First-principles data

At the PBEsol level, TaMoN2 (space group P-6) shows a formation energy of -0.92 eV/atom. According to r²SCAN, monoclinic Y₂TaNbO₈ (space group C2) has a formation energy of -3.56 eV/atom. At the PBEsol level, L10 CoNi (space group P4/mmm) shows a formation energy of 0.00 eV/atom. At the PET-OMat-S+D3(BJ) (machine-learned potential) level, Bi4Sb3AsSe6Te6 (space group Pm) shows a formation energy of -0.25 eV/atom. At the PBE level, hexagonal NbC (space group P6₃/mmc) (remark: doubtful: it includes the strain energy of another functional's geometry) shows a formation energy of -0.50 eV/atom. Experimentally, NbC (Fm-3m) has a formation enthalpy of -138.9 kJ/mol, or -0.7198 eV/atom (298 K). At the PBEsol level, tetragonal Li₄ZrTiSi₂O₁₀ (space group P4mm) shows a formation energy of -2.84 eV/atom. At the PBEsol level, monoclinic Sb₃GaSe₂Te₄ (space group Cm) (remark: doubtful: it includes the strain energy of another functional's geometry) shows a formation energy of -0.20 eV/atom. At the MACE-MPA-0 (machine-learned potential) level, tetragonal Zr₂Rh (space group I4/mcm) shows a formation energy of -0.58 eV/atom. At the BLYP level, SrLa2O4 (space group Cmcm) shows a formation energy of -3.50 eV/atom. At the BLYP level, tetragonal BaPbMoWO₈ (space group I4̄) shows a formation energy of -2.46 eV/atom. At the LDA level, Al3GaAs4 (space group Cm) shows a formation energy of -0.42 eV/atom. At the r2SCAN+D3(BJ) level, monoclinic MoReS₃Se (space group Pm) shows a formation energy of -0.67 eV/atom. According to SevenNet-0 (machine-learned potential), B2 NiAl (space group Pm-3m) has a formation energy of -0.67 eV/atom. In the lab, NiAl (Pm-3m) shows a formation enthalpy of -120 kJ/mol (B2). According to r2SCAN+rVV10, monoclinic AlInGa₄Se₃S₃ (space group Cm) (remark: doubtful: it includes the strain energy of another functional's geometry) has a formation energy of -0.76 eV/atom. At the PET-OMat-S (machine-learned potential) level, HfTiVN3 (space group P3m1) shows a formation energy of -1.52 eV/atom. According to r2SCAN+rVV10, WMoGeSi3 (space group Pm) (remark: doubtful: it includes the strain energy of another functional's geometry) has a formation energy of -0.30 eV/atom. At the PBEsol level, orthorhombic Na₃LiCu₄O₄ (space group Imm2) shows a formation energy of -1.00 eV/atom. At the optB88-vdW level, alpha-GeSe (remark: doubtful: it includes the strain energy of another functional's geometry) shows a formation energy of -0.26 eV/atom. As measured, it has a formation enthalpy of -50.3 kJ/mol (298.15 K, fluorine combustion calorimetry). According to MACE-MPA-0 (machine-learned potential), fluorite-type Al₂Cu has a formation energy of -0.18 eV/atom. As measured, Al2Cu (I4/mcm) has a formation enthalpy of -9.75 kcal/mol (298 K). According to PBEsol, tetragonal CdAg₅In₂ (space group I4/mmm) has a formation energy of -0.05 eV/atom. At the optB88-vdW level, orthorhombic ordered W₀.₅Mo₀.₅Te₂ (space group Pmmn) shows a formation energy of -0.13 eV/atom. At the PET-OMat-S (machine-learned potential) level, hexagonal Ba₂ScCAs (space group P6̄m2) shows a formation energy of -0.06 eV/atom. At the BLYP level, orthorhombic PdNiGe₂ (space group Pmc2₁) (remark: doubtful: it includes the strain energy of another functional's geometry) shows a formation energy of -0.16 eV/atom. At the PET-MAD-S 1.6 (machine-learned potential) level, monoclinic Si₃Ge₂C₇ (space group Cm) shows a formation energy of 0.59 eV/atom. At the PBEsol level, orthorhombic GeTiO₄ (space group Cmmm) shows a formation energy of -2.45 eV/atom. According to PET-MAD-S 1.6 (machine-learned potential), monoclinic In₂Al₂GaAs₅ (space group C2) has a formation energy of -0.48 eV/atom. According to r²SCAN, monoclinic ordered Si₀.₇₅Ge₀.₂₅O₂ (space group C2) has a formation energy of -2.69 eV/atom. According to PBE+D3(BJ), InAlSb2 (space group I-42d) has a formation energy of -0.08 eV/atom. At the PBEsol level, rocksalt ScN (space group Fm3̄m) shows a formation energy of -2.09 eV/atom. In experiments on ScN (Fm-3m), the formation enthalpy is -75 kcal/mol (298 K). According to rev-vdW-DF2, GeSi2N4 (space group P21/m) (remark: doubtful: it includes the strain energy of another functional's geometry) has a formation energy of -0.79 eV/atom. According to PET-OMat-S+D3(BJ) (machine-learned potential), wurtzite CdS (space group P63mc) has a formation energy of -0.69 eV/atom. In the lab, it shows a formation enthalpy of -161.9 kJ/mol, or -0.839 eV/atom (greenockite, 298.15 K). According to SevenNet-l3i5 (machine-learned potential), orthorhombic Ag₃Sn has a formation energy of -0.02 eV/atom. Measurements on it find a formation enthalpy of -18.76 kJ/mol (298.15 K, solid-state EMF at 327-427 K).